First-principles data

RPBE predicts that MgP2O6 (C2) (compare: structure) has a V0 (RPBE) of 14.96 A^3/atom and a formation energy computed using the RPBE functional of -2.214 eV atom⁻¹.

RPBE predicts that ZrGa2 (Cmmm) (compare: structure) has a V0 (RPBE) of 18.50 A^3/atom and a formation energy computed using the RPBE functional of -0.543 eV atom⁻¹. When it is measured, the volume is 17.69 Å³/atom (diffraction).

RPBE gives YPd2Bi (Fm-3m) (compare: mixture) a V0 (RPBE) of 21.59 A^3/atom and a formation energy computed using the RPBE functional of -0.727 eV atom⁻¹.

RPBE gives NbNi5Ga4 (P6_3/mmc) (compare: mixture) a V0 (RPBE) of 13.32 A^3/atom and a formation energy computed using the RPBE functional of -0.341 eV atom⁻¹.

RPBE predicts that Li2AuSb (F-43m) (compare: mixture) has a V0 (RPBE) of 18.63 A^3/atom and a formation energy computed using the RPBE functional of -0.524 eV atom⁻¹. Experimentally, it has a volume of 16.71 Å³/atom (diffraction).

RPBE predicts that Ti2B2O (P-6m2) (compare: mixture) has a V0 (RPBE) of 9.38 A^3/atom and a formation energy computed using the RPBE functional of -1.508 eV atom⁻¹.

RPBE gives WTcIr2 (Pmm2) (compare: structure) a V0 (RPBE) of 14.91 A^3/atom and a formation energy computed using the RPBE functional of -0.329 eV atom⁻¹.

RPBE predicts that Na3TaTe4 (I-43m) (compare: mixture) has a V0 (RPBE) of 35.03 A^3/atom and a formation energy computed using the RPBE functional of -0.633 eV atom⁻¹.

RPBE predicts that TiSiS (P4/nmm) (compare: mixture) has a V0 (RPBE) of 15.30 A^3/atom and a formation energy computed using the RPBE functional of -0.887 eV atom⁻¹.

RPBE gives CuZr3Te6 (P31m) (compare: mixture) a V0 (RPBE) of 40.01 A^3/atom and a formation energy computed using the RPBE functional of -0.780 eV atom⁻¹.

RPBE gives BiSn2Te2 (R3m) (compare: mixture) a V0 (RPBE) of 33.62 A^3/atom and a formation energy computed using the RPBE functional of -0.048 eV atom⁻¹.

RPBE predicts that NaPd3H (Pm-3m) (compare: mixture) has a V0 (RPBE) of 14.05 A^3/atom and a formation energy computed using the RPBE functional of -0.087 eV atom⁻¹.